Computed values

Compound	Space group	Case	Method	Remark	Result	observed
LuGe2TaO8	I-4	-	PBEsol	without LO-TO splitting	highest optical phonon frequency at Γ 777 cm-1	-
Sr2PtPd3	R-3m	-	MACE-MPA-0 (machine-learned potential)	-	ΔHf -0.71 eV/atom	-
LaMg2Cu2	I4/mmm	-	LDA	-	average volume per atom 19.7 Å³/atom	-
YAuCu	I4mm	-	HSE06	-	θD from elastic constants 214.4 K	-
In2O2ClBr	Pmm2	-	r2SCAN+D3(BJ)	-	unit-cell parameter a 3.585 Å; b 4.069 Å; c 8.408 Å; theoretical density 5.104 g/cm^3; avg. NN distance rNN 2.288 Å; average nearest-neighbor distance around In (CN = 4) 2.187 Å	-
BeHg2Zn2S5	R3m	-	PET-MAD-S 1.6 (machine-learned potential)	-	lowest optical-branch frequency at the BZ center (negative for an imaginary mode) 20.22 cm-1; mean κ_lat (T = 300 K) 1.563 W/mK; phonon thermal conductivity κph in the plane normal to c at 300 K 2.025 W/mK; lattice thermal conductivity κL along c at 300 K 0.639 W/mK; orientation-averaged phonon thermal conductivity at 300 K for isotopically pure material 1.591 W/mK	-
Pt2Si (diplatinum silicide)	I4/mmm	-	MACE-MPA-0 (machine-learned potential)	doubtful	ΔHf -0.73 eV/atom	formation enthalpy -213.4 kJ/mol, or -0.73719 eV/atom
Mg5STe4	R3m	-	r2SCAN	-	lowest optical-branch frequency at the BZ center (negative for an imaginary mode) 28.65 cm-1	-
CsHO	Cmc21	+3% (001) biaxial strain	r2SCAN+D3(BJ)	-	average volume per atom 18.7 Å³/atom	-
Ni5Sn	Cmmm	-	PBEsol+DMFT	-	largest paramagnetic-state d-shell local moment at long times 0.201 Bohr magnetons; largest instantaneous d-shell moment m_inst 1.015 Bohr magnetons; quasiparticle mass enhancement 1.841	-
Sr2Sb2O2S3	C2/m	-2.4% (001) biaxial strain	PBEsol+D3	-	calculated bandgap energy 0.80 eV	unstrained Sr2Sb2O2S3 (P21/c): band gap 2.44 eV (powder, diffuse reflectance)
Ca2PdPtN2	Pmmm	-	revTPSS	-	calculated bandgap energy 0.00 eV	-